According to hybrid DFT (HSE06), CuV$_2$O$_6$ (P$\bar{1}$, triclinic) (-1% [001] uniaxial strain) has an a-axis lattice constant of 3.605 Å, a b of 5.068 Å, a c-axis lattice parameter of 6.726 Å, a ρ$_{calc}$ of 3.695 g/cm3, a ⟨d$_{NN}$⟩ of 1.718 Å and a shortest center-to-vertex distance in the V coordination polyhedron of 1.629 Å. Measurements on CuV2O6 (P-1) find a = 3.543 Å (diffraction, on the paper's own axes).

According to DFT (r2SCAN), Al$_4$GaP$_3$Se$_3$ (Pmm2, orthorhombic) has an a-axis lattice constant of 3.864 Å, a b of 11.58 Å, a c-axis lattice parameter of 5.523 Å, a ρ$_{calc}$ of 3.409 g/cm3 and a ⟨d$_{NN}$⟩ of 2.362 Å.

According to DFT (r2SCAN), Sn$_3$Pb$_3$Si$_2$ (P3m1, trigonal) (-0.5% (0001) biaxial strain) has an a-axis lattice constant of 4.499 Å, a c-axis lattice parameter of 15.09 Å, a ρ$_{calc}$ of 6.490 g/cm3, a ⟨d$_{NN}$⟩ of 2.700 Å, a shortest center-to-vertex distance in the Si coordination polyhedron of 2.383 Å and a longest center-to-vertex distance in the Si coordination polyhedron of 2.383 Å.

At the DFT (r2SCAN) level, AlGa$_3$N$_2$As$_2$ (P3m1, trigonal) (P = 4 GPa) shows an a-axis lattice constant of 3.536 Å, a c-axis lattice parameter of 11.66 Å, a ρ$_{calc}$ of 5.444 g/cm3, a ⟨d$_{NN}$⟩ of 2.093 Å and a mean N-site bond distance (CN = 4) of 2.048 Å.